DFT results

MACE-MPA-0 (machine-learned potential) predicts that Ag$_{9}$In$_{2}$Sn in P2/m has a lowest ω$_{opt}$(Γ) (< 0 if imaginary) of 37.22 cm^-1.

DFT-LDA gives layered perovskite Sr$_{2}$RuO$_{4}$ in I4/mmm (uniaxial strain ε = +2% along [100]) a net magnetization of 0.00 μB/atom.

r²SCAN predicts that Mg$_{2}$ZrO$_{4}$ in Fd$\bar{3}$m (remark: without LO-TO splitting) has an ω$_{max}$(Γ) of 774 cm^-1.

GGA-PBEsol gives a 2D slab of MnPS$_{3}$ (remark: not the ground state) a calculated E$_{g}$ of 0.00 eV.

MACE-MPA-0 (machine-learned potential) predicts that Pb$_{6}$SnSe$_{7}$ in I4/mmm (uniaxial strain ε = -1% along [001]) has an average volume per atom of 29.6 Å³ per atom.

r²SCAN gives WVO$_{4}$ in Cmmm (without spin polarization) a calculated E$_{g}$ of 0.00 eV.

MACE-MPA-0 (machine-learned potential) predicts that CuAlO$_{2}$ in P4mm (remark: without LO-TO splitting) has an ω$_{max}$(Γ) of 719 cm^-1. As measured, CuAlO2 (delafossite, R-3m) has a highest zone-centre phonon of 767 cm⁻¹ (powder, Raman spectroscopy).

PBE+D3(BJ) predicts that ordered Na$_{0.5}$Li$_{0.5}$H in P4/mmm has a formation energy per atom of -0.30 eV/atom.

PET-OMAD-S (machine-learned potential) predicts that Zr$_{3}$Si$_{3}$N$_{8}$ in R3 has a modulus of rigidity (Hill average) of 75.63 GPa, a Young's modulus (Voigt–Reuss–Hill average) of 195.7 GPa, a C$_{11}$ of 255.9 GPa, a C$_{12}$ of 111.4 GPa, a C$_{13}$ of 90.41 GPa and a C$_{33}$ of 333.4 GPa.

GGA-PBEsol predicts that a sheet of VCrCl6 (+0.5% uniaxial strain in its plane, at right angles to a shortest lattice vector) (remark: doubtful: the cells may differ in a second way, such as a distortion that only some of them made, so their differences needn't come from the stated change) has a strain energy E$_{s}$ of -0.354 meV/atom and a uniaxial stress as force per unit width (positive for tension) of 0.249 N/m.

GGA-PBEsol gives TiTa$_{2}$Nb$_{3}$N$_{6}$ in P3m1 a formation energy per atom of -1.42 eV/atom.

GGA-PBE predicts that rhombohedral BiFeO$_{3}$ (external pressure of 10 GPa) has a (V − V$_{0}$)/V$_{0}$ of -8.001 %.